Simulation summary

We ran MACE-MPA-0 (machine-learned potential) on RuInO$_4$ (P2/c) (remark: not the ground state) and found that its bulk modulus is 134 GPa.

When a Nb-on-Ta substitution (site 2 of 3) in TiTa$_3$Mo$_4$ (P4/mmm) (sublattice concentration 1/12) is calculated with PBEsol, the substitution energy is 0.10 eV.

We ran HSE06 on Cd$_3$ZnSTe$_3$(11-20) surface (R3m) (t$_{film}$ = 8.8 Å) and found that its ionisation energy is 5.93 eV.

When a neutral Li interstitial in SnGe15 (Cm) (48-atom cell, Sn-rich) is calculated with TPSS (remark: doubtful: it includes the strain energy of another functional's geometry), the defect formation enthalpy ΔH$_f$ is 0.16 eV.

We ran MS-B86bl on Ba$_2$Al(010) surface (C2/m) (t$_{film}$ = 9.1 Å) (remark: doubtful: it includes the strain energy of another functional's geometry) and found that its surface energy is 0.29 J/m^2.

When Fe$_{13}$Si$_3$ (Pm-3m) is calculated with HSE06, the N(E) within ~0.4 eV of E$_F$ is 0.371 states/eV per atom, the spin polarization around the Fermi energy is -34.65 % and the largest atomic spin magnetic moment is 3.046 μ_B.

When a Li-on-Ag substitution in B2 AgCd (x_Li = 25%) is calculated with rSCAN, the N(E) within ~0.4 eV of E$_F$ is 0.250 states/eV per atom.

When a neutral Cu interstitial in Ca4N2ClI (R-3m) (32-atom cell) is calculated with PBEsol, the calculated maximum gap around the Fermi energy is 1.809 eV and the calculated gap between the highest occupied and lowest unoccupied levels is 0.000 eV.

When an O-on-S substitution (next to 1 Mn and 2 Nb) in a sheet of NbMn$_2$S$_6$ (sublattice concentration 1/18) is calculated with r2SCAN (remark: doubtful), the total spin moment per cell is 15.01 μ_B.

When ScAgHfSe4 (Imma) is calculated with r2SCAN, the mean atomic volume is 25.0 Å^3/atom.

We ran r2SCAN+SOC on PtSbSe(010) surface (Pmn2$_1$) (t$_{film}$ = 20.7 Å) and found that its E$_{vac}$ − E$_F$ is 4.41 eV.

When a neutral missing Zn atom (site 2 of 2) in CuZn$_2$GaSe$_4$ (R3m) (calculated in a cell of 32 atoms) is calculated with PBEsol (remark: doubtful: the average over energy may be far from the value at the Fermi level itself, and can even change the other way), the N(E) within ~0.4 eV of E$_F$ is 0.176 states/eV per atom.

We ran r2SCAN on W2TiVO8 (Imm2) and found that its N(E) within ~0.4 eV of E$_F$ is 0.465 states/eV per atom.

We ran r2SCAN+SOC on a neutral Au vacancy (site 4 of 4) in Au3CuSn4 (P-3m1) (48-atom cell, from the pure elements) (remark: doubtful: it includes the strain energy of another functional's geometry) and found that its defect formation enthalpy ΔH$_f$ is 0.49 eV.

We ran r2SCAN on an Ir-on-Si substitution in Y$_5$Si$_3$ (P6$_3$/mcm) (sublattice concentration 1/12) and found that its substitution energy is 0.43 eV.

We ran v2-sregTM on D03 Mg$_3$Tb and found that its largest atomic spin magnetic moment is 5.666 μ_B.

In the lab, NiTiO3 (R-3) shows an ordered moment of 2.25 μB (powder, for Ni, neutron diffraction). We ran RS-DDH on ilmenite nickel(II) titanate (remark: not the ground state) and found that its calculated maximum gap around the Fermi energy is 3.341 eV, its calculated gap between the highest occupied and lowest unoccupied levels is 3.341 eV and its largest atomic spin magnetic moment is 1.697 μ_B.

When RhCu$_2$Zn$_5$ (C2/m) is calculated with BEEF-vdW, the N(E) within ~0.4 eV of E$_F$ is 0.282 states/eV per atom.

When FeCoNi$_2$(10-10) surface (P-3m1) (t$_{film}$ = 6.4 Å) is calculated with PBEsol, the surface energy is 2.51 J/m^2.

We ran r2SCAN on CdZn$_4$Se$_4$Te(100) surface (I-4m2) (t$_{film}$ = 4.1 Å) and found that its electron affinity is 3.35 eV.

We ran HSE06 on CaAu$_2$In(10-10) surface (P6$_3$/mmc) (t$_{film}$ = 8.1 Å) and found that its E$_{vac}$ − E$_F$ is 3.72 eV.

When LaIrSn$_3$(100) surface (I4mm) (t$_{film}$ = 9.5 Å) is calculated with PBEsol, the surface energy is 0.85 J/m^2.

We ran HSE06 on neutral antisite Al on the Ga sublattice (next to 4 Sb) in Ga$_4$AlAs$_2$Sb$_3$ (Cm) (30-atom host supercell, chemical potentials taken from the elemental phases) (remark: doubtful: it includes the strain energy of another functional's geometry) and found that its defect formation enthalpy ΔH$_f$ is -0.05 eV.

When neutral antisite P on the W sublattice in WP$_2$ (tungsten diphosphide) (C2/m) (calculated in a cell of 36 atoms) is calculated with PBEsol (remark: doubtful: the average over energy may be far from the value at the Fermi level itself, and can even change the other way), the N(E) within ~0.4 eV of E$_F$ is 0.292 states/eV per atom.

When the (11-20) surface of Ag5Cu2 (R-3m) (7.0 Å film) is calculated with r2SCAN+SOC, the E$_{vac}$ − E$_F$ is 4.20 eV.

In the lab, undoped Cs2TeBr6 (Fm-3m) shows an optical gap of 2.68 eV (powder, UV-visible absorption). When a Se-on-Br substitution in vacancy-ordered double perovskite cesium tellurium bromide (sublattice concentration 1/24) is calculated with HSE06, the calculated maximum gap around the Fermi energy is 1.887 eV, the calculated gap between the highest occupied and lowest unoccupied levels is 0.749 eV, the total spin moment per cell is 1 μ_B and the largest atomic spin magnetic moment is 0.277 μ_B.

We ran HSE06 on the (101) surface of Ba3In2O4S2 (I4/mmm) (8.4 Å film) and found that its ionisation energy is 5.19 eV.

We ran r2SCAN+D3(BJ) on a 2D sheet of NiSe (nickel selenide) (R-3m) (1 ML) and found that its N(E) within ~0.2 eV of E$_F$ is 0.765 states/eV per atom.

When MgLa$_2$Al(110) surface (Fm-3m) (t$_{film}$ = 13.5 Å) is calculated with rMGGAC, the N(E) within ~0.2 eV of E$_F$ is 0.786 states/eV per atom.

We ran HSE12 on a 2D sheet of PdGeS$_3$ (Cmc2$_1$) (3-layer-thick film) (remark: doubtful: the cell may not be fully relaxed) and found that its ionisation energy is 6.40 eV.

When Au substituting for Ge in GeAs2Te4 (R-3m) (1 in 4) is calculated with r2SCAN+rVV10, the substitution energy is 0.32 eV.

We ran optPBE-vdW on a (001)-cut slab of La$_2$Rh$_2$Zn (~12 Å thick, indexed on the ordered crystal's axes, outermost Rh replaced by Pt) and found that its E$_{vac}$ − E$_F$ is 3.87 eV.